Computed values

The (111) surface of L12 Ag3Mg (Pm-3m) (4.8 Å film) was studied in PBE+D3(BJ) (remark: doubtful: the k-mesh, or the interpolation on it, may be too coarse), where its electron work function equals 4.28 eV. Within PBEsol, pseudobrookite-type Ti$_3$O$_5$ (001) (14.9 Å slab) is found to have an electron work function of 3.22 eV. AgAl$_3$ (010) (R$\bar{3}$m) (8.7 Å slab) was studied in vdW-DF-C09, where its electron work function equals 3.89 eV. Within PBEsol, SrCuNiAs$_2$ (100) (I$\bar{4}$m2) (6.2 Å slab) is found to have an electron work function of 3.75 eV. Within PBE, a film with its surfaces parallel to the (111) planes of Ta (ca. 10 Å thick, outermost tantalum exchanged for gold) is found to have an electron work function of 4.60 eV. Within PBEsol, HfTi$_2$N$_3$ (10$\bar{1}$0) (P$\bar{3}$m1) (10.6 Å slab) is found to have an electron work function of 4.09 eV. Within WC, TiSi (010) (Cmmm) (16.4 Å slab) is found to have an electron work function of 3.38 eV. A substitutional arsenic impurity at the tellurium site in a sheet of MoTe$_2$ (7.14% As doping) was studied in PBEsol (remark: doubtful), where its electron work function equals 5.07 eV. A two-dimensional crystal of HfNbSe$_4$ (P2/m) (2 ML) was studied in r2SCAN, where its electron work function equals 5.11 eV. A film with its surfaces parallel to the (001) planes of AuCuFe$_2$Bi$_2$ (ca. 8 Å thick, outermost bismuth exchanged for phosphorus) was studied in PBEsol, where its electron work function equals 4.39 eV. PtCuAl$_4$ (100) (I422) (12.2 Å slab) was studied in PBEsol, where its electron work function equals 4.32 eV. A two-dimensional crystal of C (R$\bar{3}$m) (3 ML) was studied in HSEsol (remark: doubtful), where its electron work function equals 4.41 eV. Measurements on C (graphene, P63/mmc) find a work function of 4.6 eV (monolayer).